Computed values

When UFeC2 (P4/nmm) is calculated with DFT-r2SCAN, the lattice constant a is 3.518 Å and the lattice constant c is 7.028 Å. Measurements on UFeC2 (P4/nmm) find a = 3.524, c = 7.42 Å (tetragonal ScCoC2 type, powder XRD).
We ran DFT (LDA) on Ca3Ag2F8 (P2/m) and found that its mean electron mass is 0.90 m_e.
We ran DFT-PBEsol on Cu_Mn (next to 8 Mn) in Mn3Co (Fm-3m) (1 in 24) (remark: doubtful) and found that its lattice constant a is 5.626 Å, its mean distance from the doped site to its 8 nearest neighbours is 2.447 Å and its change in volume per atom is 0.764 %.
When the (100) face of LiBaGaP2 (C2/m) (10.8 Å film) is calculated with DFT-PBEsol, the surface energy is 0.9 J/m2.
We ran optB88-vdW on the (100) face of TiCo5 (Cmmm) (5.2 Å film) (remark: doubtful) and found that its theoretical band gap is 0.0 eV.
When the (010) face of In4AlPSb4 (Imm2) (11.2 Å film) is calculated with DFT-PBEsol, the surface energy is 0.5 J/m2.
When Bi_Sn (next to 6 S) in ZrSnS2Te2 (P3m1) (1 in 8) is calculated with PET-OMAD-S (machine-learned potential) (remark: doubtful: it includes the strain energy of another functional's geometry), the substitution energy is 0.7 eV.
When the (001) face of BaSnS3 (Pnma) (21.8 Å film) is calculated with DFT-HSE06, the theoretical band gap is 1.8 eV.
We ran DFT-r2SCAN on La6IrTe2 (P-62m) and found that its energy of formation is -1.0 eV/atom.
We ran DFT-r2SCAN on Ga_Mg^0 in MgScIr4Ga2 (P4/mmm) (32-atom cell) and found that its density of states within about 0.4 eV of the Fermi level is 0.155 states/eV per atom.
We ran r²SCAN+SOC on the (11-20) face of Sb3Te2 (R-3m) (10.5 Å film) (remark: doubtful: it includes the strain energy of another functional's geometry) and found that its surface energy is 0.4 J/m2.
We ran DFT (LDA) on BaCaRu3O10 (Cm) and found that its net moment is 0.0 μB/atom.